DFT results

PBEsol gives HfBiZn in #123 (1 + 1 superlattice) a bulk elastic modulus of 61 GPa.

PBE predicts that MgZnSi2S6 in #1 (1 + 1 superlattice) has a computed energy band gap of 2.67 eV.

PBE predicts that hexagonal MnNiGe has a mass per unit volume of 8.159 g cm⁻³, a mean NN distance of 2.447 Å, a unit cell dimension a of 4.079 Å, a lattice parameter c of 5.262 Å and a mean bond length at the Mn site for 14-fold coordination of 2.688 Å. When it is measured, a = 4.066, c = 5.391 Å (MnGeNi type, hexagonal).

r²SCAN+rVV10 gives a sheet of WSTe (two layers, parallel, S over W) (remark: doubtful) an ionisation energy of 3.26 eV.

PET-OMat-S (machine-learned potential) predicts that SnGeSi4 in #51 (2 + 2 superlattice) has an enthalpy of formation of 0.09 eV/atom.

EAM (force field) predicts that Fe4PdPtNi2 in #123 (1 + 1 superlattice) has a bulk elastic modulus of 154 GPa.

GW (G0W0 from PBE) predicts that Janus SnSSe in P3m1 has a computed energy band gap of 1.29 eV. In the lab, SnSSe (alloy, P-3m1) shows a band gap of 1.59 eV (nanostructure, diffuse reflectance).

rev-vdW-DF2 predicts that Sn2Ge2SSeTe2 in #6 (4 + 4 superlattice) has a cell volume per atom of 27.4 Å3/atom.

r2SCAN predicts that ordered Hg0.5Mg0.5Se in #186 has an enthalpy of formation of -0.84 eV/atom.

PBEsol predicts that Zr2MoWN4 in #187 (1 + 1 superlattice) (remark: doubtful: it includes the strain energy of another functional's geometry) has an enthalpy of formation of -1.19 eV/atom.

LDA predicts that Ni3SeS in #146 (1 + 1 superlattice) has an electronic DOS in a window of about ±0.4 eV centered on the Fermi energy of 0.434 states/eV per atom.

rSCAN predicts that a sheet of NbSSe (two layers, turned 180°, Se over S) has an electronic DOS in a window of about ±0.2 eV centered on the Fermi energy of 0.881 states/eV per atom.